Computed values

## Cd$_2$HgS$_2$Se(11$\bar{2}$0) slab (space group P3m1, no. 156), 4.3 Å thick
HSE06@PBE results
calculated lowest direct band-gap energy E$_{dir}$: 2.523 eV

## scheelite-type lead tungstate(001) slab, 11.9 Å thick
PBE0@PBE results
calculated lowest direct band-gap energy E$_{dir}$: 5.142 eV
experiment: bulk PbWO4 (scheelite, I41/a): band gap 3.9 eV

## silicon nitride, (0001)-cut slab, ~7 Å thick, outermost N replaced by P
HSE06@PBE results
calculated lowest direct band-gap energy E$_{dir}$: 3.040 eV

## MgZnO2 (space group R3m), (11-20) surface, 6.5 Å film
LDA results
calculated lowest direct band-gap energy E$_{dir}$: 2.073 eV
experiment: MgZnO2 (alloy, P63mc): band gap 4.5 eV (film)